Calculated properties

| formula | space group | method | remark | ratio of bulk to shear moduli (K/G) | P-wave velocity VP [km s⁻¹] | transverse sound velocity [km s⁻¹] | average sound velocity [km s⁻¹] | Debye temperature (ΘD) [K] | minimum lattice thermal conductivity [W/mK] | measured |
|---|---|---|---|---|---|---|---|---|---|---|
| trigonal LaMgPt2Ga2 | P-3m1 | r²SCAN | metallic, and in good metals electrons carry most of the heat | 4.50 | 3.77 | 1.56 | 1.77 | 195 | 0.53 | - |
| CuCoTe4 | C2/m | r²SCAN | metallic, and in good metals electrons carry most of the heat | 1.78 | 3.43 | 1.95 | 2.16 | 224 | 0.49 | - |
| La3Cu2In9 | Immm | r²SCAN | metallic, and in good metals electrons carry most of the heat | 1.96 | 3.73 | 2.05 | 2.29 | 234 | 0.51 | - |
| orthorhombic CaRhIr2B2 | Cmmm | r²SCAN | metallic, and in good metals electrons carry most of the heat | 1.78 | 5.92 | 3.36 | 3.74 | 471 | 1.3 | - |
| rhombohedral Sc2Fe3Ga | R-3m | r²SCAN | metallic, and in good metals electrons carry most of the heat | 1.53 | 5.82 | 3.44 | 3.81 | 458 | 1.2 | - |
| Ca4Mn3O10 | Pbca | r2SCAN+U | - | 1.83 | 8.26 | 4.65 | 5.17 | 695 | 2.0 | - |
| orthorhombic YbAgSb | Pnma | r²SCAN | metallic, and in good metals electrons carry most of the heat | 2.27 | 3.25 | 1.71 | 1.92 | 197 | 0.44 | - |
| tetragonal Ni14GaSn | P4/mmm | r²SCAN | metallic, and in good metals electrons carry most of the heat | 2.28 | 5.85 | 3.08 | 3.44 | 458 | 1.3 | - |
| SrGeSe2 | Pmc21 | r2SCAN+rVV10 | - | 1.58 | 3.95 | 2.32 | 2.57 | 259 | 0.55 | - |
| tetragonal SrPdZnSb2 | P4/nmm | r²SCAN | metallic, and in good metals electrons carry most of the heat | 3.29 | 3.65 | 1.70 | 1.91 | 197 | 0.47 | - |
| monoclinic iridium pentafluoride (IrF5) | C2/c | r2SCAN+rVV10 | - | 1.57 | 2.87 | 1.68 | 1.87 | 239 | 0.64 | - |
| Y2RuIn8 | P4/mmm | r²SCAN | metallic, and in good metals electrons carry most of the heat | 1.83 | 4.01 | 2.25 | 2.51 | 261 | 0.58 | - |
| hexagonal PbTaSe2 | P-6m2 | r²SCAN | metallic, and in good metals electrons carry most of the heat | 2.73 | 3.25 | 1.61 | 1.81 | 185 | 0.43 | Debye temperature = 145 K (single crystal, calorimetric, low-temperature heat capacity) |
| kravtsovite (PdAg2S) | - | r²SCAN | metallic, and in good metals electrons carry most of the heat | 5.50 | 3.52 | 1.35 | 1.53 | 176 | 0.52 | - |
| monoclinic Sc2Ta2C3 | C2/m | r²SCAN | metallic, and in good metals electrons carry most of the heat | 1.34 | 6.41 | 3.92 | 4.33 | 541 | 1.4 | - |
| β-mercury tetraborate | - | r²SCAN | - | 1.61 | 6.60 | 3.85 | 4.27 | 630 | 2.0 | - |
| monoclinic BaCuFeF7 | C2 | r2SCAN+U | - | 2.66 | 4.50 | 2.25 | 2.53 | 319 | 0.90 | - |
| triclinic Na2AlSi3O8(OH) | P-1 | r²SCAN | - | 1.58 | 6.32 | 3.70 | 4.11 | 528 | 1.4 | - |
| TmAgP2Se6 | P-31c | r2SCAN+rVV10 | - | 1.85 | 2.95 | 1.65 | 1.84 | 187 | 0.41 | - |
| CoInNbS3 | P21/m | r²SCAN | - | 1.46 | 3.72 | 2.23 | 2.46 | 268 | 0.61 | - |
| Ba2MgAl2Sb4 | C2/m | r2SCAN+rVV10 | - | 1.77 | 3.67 | 2.08 | 2.32 | 220 | 0.44 | - |
| tetragonal YPd3Ga4 | P4/mmm | r²SCAN | metallic, and in good metals electrons carry most of the heat | 6.81 | 4.13 | 1.45 | 1.64 | 186 | 0.57 | - |
| orthorhombic hydronium nitrate ((H3O)NO3) | Pna21 | r2SCAN+rVV10 | - | 1.77 | 3.97 | 2.26 | 2.51 | 364 | 1.1 | - |
| monoclinic CaAsP | C2 | r²SCAN | - | 1.34 | 5.04 | 3.08 | 3.40 | 356 | 0.77 | - |